DFT results

CaO4Sb2 [C2/m]; mBEEF (remark: doubtful: it relaxed to a cell whose proportions differ from the given one's by over 8%); volume per atom 18.3 Å³/atom
Ag6MgPd2 [C2/m]; MACE-MPA-0 (machine-learned potential); volume per atom 17.3 Å³/atom
AuBr4Cl2CuRb2 [I4/mmm]; r2SCAN meta-GGA; volume per atom 30.1 Å³/atom
AgCl4F2FrSn [C2]; SOGGA; volume per atom 28.9 Å³/atom
Mo4Ta4W3 [C2/m]; DFT (PBEsol); volume per atom 16.1 Å³/atom
GaSc3Zn2 [P-3m1]; DFT (PBEsol); volume per atom 18.0 Å³/atom
Cd3Al2GaAs3Se3 [Cm]; r2SCAN meta-GGA; volume per atom 25.4 Å³/atom
Mo3PtSe4Te4 [R3m]; r2SCAN meta-GGA; volume per atom 23.9 Å³/atom
Al5In3Pt6Si [R3]; r²SCAN+SOC; volume per atom 17.1 Å³/atom
Hf2Co2Zn [Immm]; PET-OMat-S (machine-learned potential); volume per atom 15.5 Å³/atom
orthorhombic AgInS2; HSE06 hybrid DFT; volume per atom 24.9 Å³/atom; vs experiment: volume 24.22 Å³/atom (diffraction)
ordered Cd0.8Hg0.2S0.4Se0.6 [Cm]; DFT (PBEsol); volume per atom 27.0 Å³/atom
TaPd2Au [Fmmm]; BEEF-vdW; volume per atom 16.4 Å³/atom
orthorhombic-I HfO2; r2SCAN meta-GGA; volume per atom 11.0 Å³/atom; vs experiment: volume 11.04 Å³/atom (diffraction)
PtW [Pmma]; DFT (PBEsol); volume per atom 15.0 Å³/atom
FeNb2 [I4/mmm]; PET-OMat-S (machine-learned potential); volume per atom 15.9 Å³/atom
ReSTe [P-1]; r²SCAN+D3(BJ); volume per atom 22.0 Å³/atom; vs experiment: ReSTe (F-43m): volume 21.11 Å³/atom (296 K, diffraction)
Al2AuTi3 [Cmmm]; PET-MAD-S 1.6 (machine-learned potential); volume per atom 16.0 Å³/atom
Co2Zr3Ge4 [C2/m]; r2SCAN meta-GGA; volume per atom 16.3 Å³/atom
CaSiN2 [I-42d]; HSE06 hybrid DFT; volume per atom 12.0 Å³/atom; vs experiment: CaSiN2 (Pbca): volume 12.11 Å³/atom (150 K, diffraction)
Ni4Pt7 [P-1]; DFT (PBEsol); volume per atom 13.5 Å³/atom
CdHg5S3Se3 [Cm]; r2SCAN meta-GGA; volume per atom 27.8 Å³/atom
Ca2Ni3O8 [C2/m]; HSE06 hybrid DFT; volume per atom 11.0 Å³/atom
AlGa2Sr [Pnma]; PET-MAD-S 1.6 (machine-learned potential); volume per atom 22.8 Å³/atom